First-principles data

When AlGaTe2 (Cm, monoclinic) is calculated with HSE06+D3(BJ), the bulk modulus is 32 GPa.
We ran DFT-r2SCAN on Hf2Zr2Zn2In5 (Pm) and found that its bulk modulus is 100 GPa.
We ran DFT-PBEsol on wurtzite-derived zinc antimony nitride (Cmc21, orthorhombic) and found that its bulk modulus is 146 GPa.
We ran MACE-MPA-0 (machine-learned potential) on Fe4Ir4Mn4AlGa3 (P-43m, cubic) and found that its bulk modulus is 176 GPa.
When Ta3Mo3CN5 (P2, monoclinic) is calculated with DFT-PBEsol, the bulk modulus is 366 GPa.
We ran DFT-PBEsol on BaMg2Zn2Ge2 (R-3m, rhombohedral) and found that its bulk modulus is 48 GPa.
When BaSr4Zn (P4/mmm, tetragonal) is calculated with DFT-PBEsol, the bulk modulus is 14 GPa.
When Al3AsSb2 (I-4m2, tetragonal) is calculated with PET-OMAD-S (machine-learned potential), the bulk modulus is 54 GPa.
When Al2Ga2NPAs2 (C2) is calculated with DFT-PBEsol, the bulk modulus is 93 GPa.
We ran DFT-PBEsol on ZnCdSn2O6 (R3, rhombohedral) and found that its bulk modulus is 174 GPa.
We ran DFT-PBEsol on HfNbWC3 (P3m1, trigonal) and found that its bulk modulus is 318 GPa.
We ran PET-OMat-S (machine-learned potential) on Sc2Zr3Ni2 (C2/m, monoclinic) and found that its bulk modulus is 86 GPa.
When BeTe (F-43m) is measured, the bulk modulus is 66.8 GPa (zinc blende (B3), powder, 300 K). We ran DFT-PBEsol on BeTe (beryllium telluride) (F-43m, cubic) and found that its bulk modulus is 60 GPa.
We ran MACE-MPA-0 (machine-learned potential) on Lu2BiO2 (I4/mmm, tetragonal) and found that its bulk modulus is 77 GPa.
When Na10CuAgAs4 (P2/m, monoclinic) is calculated with DFT-PBEsol, the bulk modulus is 28 GPa.
We ran DFT-PBEsol on Ta4Al5 (I4/mmm, tetragonal) and found that its bulk modulus is 156 GPa.
When TaIr2 (I41/amd) is calculated with DFT-PBEsol, the bulk modulus is 331 GPa.
When BaSn2Ge2 (I4/mmm, tetragonal) is calculated with PET-OMat-S (machine-learned potential), the bulk modulus is 47 GPa.
When BaGa4Al3 (P4/mmm) is calculated with DFT-HSE06, the bulk modulus is 56 GPa.
We ran DFT-PBEsol on Y4InSe2S (I4/mmm) and found that its bulk modulus is 77 GPa.
Experimentally, PbSe (Fm-3m) has a bulk modulus of 48.5 GPa. We ran DFT-HSE06 on rock-salt PbSe (Fm-3m) and found that its bulk modulus is 51 GPa.
When Pd2Ni3GeSi3 (Amm2, orthorhombic) is calculated with PET-OMat-S (machine-learned potential), the bulk modulus is 154 GPa.
When Cs3Rb2CuSb2 (R-3m, rhombohedral) is calculated with PET-OMat-S (machine-learned potential), the bulk modulus is 13 GPa.
When HfWC (P31m, trigonal) is calculated with DFT-HSE06, the bulk modulus is 266 GPa.
We ran PET-MAD-S 1.6 (machine-learned potential) on FrYO2 (P63/mmc, hexagonal) and found that its bulk modulus is 92 GPa.
When CsRbPb2Bi2 (Imm2) is calculated with DFT-PBEsol, the bulk modulus is 12 GPa.
When Y2VRh3 (R-3m, rhombohedral) is calculated with PET-OMAD-S (machine-learned potential), the bulk modulus is 146 GPa.
We ran SevenNet-l3i5 (machine-learned potential) on Ti3GaC (Cmcm, orthorhombic) and found that its bulk modulus is 114 GPa.
When Cu2NiAsS4 (I-42m, tetragonal) is calculated with MACE-MPA-0 (machine-learned potential), the bulk modulus is 60 GPa.
We ran DFT-PBEsol on HfTiZrNi4Si4 (Imm2, orthorhombic) and found that its bulk modulus is 188 GPa.
We ran MACE-MPA-0+D3(BJ) (machine-learned potential) on In2Sb4Te9 (Cm) and found that its bulk modulus is 34 GPa.
When Sn3Si6C (Imm2) is calculated with DFT-PBEsol, the bulk modulus is 80 GPa.